{"compound": "Ti2Nb3CN4", "space_group": "Immm", "system": "(010) surface, 8.6 Å film", "method": "GGA-PBEsol", "work function [eV]": 3.1}
{"compound": "Ti6CN5", "space_group": "C2/m", "method": "GGA-PBE", "lattice parameter a [Å]": 9.537, "unit-cell parameter b [Å]": 4.258, "lattice parameter c [Å]": 6.034, "ρ_calc [g/cm³]": 5.276, "average nearest-neighbor distance ⟨d_NN⟩ [Å]": 2.119, "angle between the a and c axes of the conventional cell [deg]": 108.4}
{"compound": "O1-CoO2", "system": "two-dimensional structure, 2 monolayers", "method": "LDA", "N(E) within ~0.2 eV of E_F [states/eV per atom]": 0.862, "DOS spin polarization near E_F [%]": -56.02, "largest local spin magnetic moment μ_spin [μ_B]": 0.676}
{"compound": "monoclinic ordered W0.5Mo0.5Te2", "space_group": "P2_1/m", "method": "PBE+D3(BJ)", "lattice parameter a [Å]": 6.297, "unit-cell parameter b [Å]": 3.474, "lattice parameter c [Å]": 13.35, "angle between the a and c axes of the conventional cell [deg]": 94.07}
{"compound": "antifluorite Mg2Si", "system": "aluminum dopant on a magnesium site (Al_Mg), 1-in-32 replacement", "method": "LDA", "calculated energy gap between occupied and unoccupied states [eV]": 0.000}
{"compound": "rhombohedral PdPtF6 (11-20) surface", "space_group": "R-3", "system": "slab thickness = 13.2 Å", "method": "GGA-PBE", "EA [eV]": 7.9}
{"compound": "Zr2N2S", "space_group": "P63/mmc", "system": "(11-20) surface, 7.1 Å film", "method": "PET-OMAD-S (machine-learned potential)", "specific surface energy [J/m^2]": 1.6}
{"compound": "MgAl5", "system": "(010) film, about 7 Å thick ({110} on the underlying cubic axes)", "method": "GGA-PBEsol", "N(E) within ~0.2 eV of E_F [states/eV per atom]": 0.481}
{"compound": "monoclinic Sr2PdZnSi6 (010) surface", "space_group": "Cm", "system": "slab thickness = 4.4 Å", "method": "GGA-PBE", "work function [eV]": 3.9}
{"compound": "t-ZrO2 (100) surface", "system": "slab thickness = 10.9 Å", "method": "GGA-PBE", "specific surface energy [J/m^2]": 0.9, "experiment": "ZrO2 (tetragonal, P42/nmc): mean surface energy = 0.9 J/m² (nanostructure, surface enthalpy, nanocrystalline samples, area from XRD crystallite size, oxide melt solution calorimetry)"}
{"compound": "hexagonal TaCrC2 (11-20) surface", "space_group": "P-6m2", "system": "slab thickness = 3.6 Å", "method": "GGA-PBE", "remark": "doubtful", "N(E) within ~0.2 eV of E_F [states/eV per atom]": 1.065}
{"compound": "CsRbNa4B2O6", "space_group": "Pmm2", "method": "MACE-MPA-0 (machine-learned potential)", "speed of sound (shear waves, polycrystal) [km s⁻¹]": 2.398, "elastic-constant Debye temperature T_D [K]": 325.4}
{"compound": "beta-AlGaO3", "system": "zinc dopant on an aluminum site (Zn_Al), with 25% zinc", "method": "GGA-PBEsol", "total magnetization of the cell [μ_B]": 1, "largest local spin magnetic moment μ_spin [μ_B]": 0.217}
{"compound": "rhombohedral LiGaS2 (11-20) surface", "space_group": "R3m", "system": "slab thickness = 7.2 Å", "method": "HSE06@PBE", "calculated minimum direct energy gap [eV]": 4.158, "experiment": "bulk LiGaS2 (orthorhombic Pna21): band gap = 4.15 eV (single crystal, optical absorption)"}
{"compound": "Fe2P-type Pd2Ge (10-10) surface", "system": "slab thickness = 17.3 Å", "method": "LDA", "work function [eV]": 5.0}
{"compound": "beta-TaNO", "space_group": "P21/c", "system": "neutral O vacancy, 24-atom cell, from the pure elements", "method": "GGA-PBEsol", "remark": "doubtful: it includes the strain energy of another functional's geometry", "formation energy [eV]": 5.7}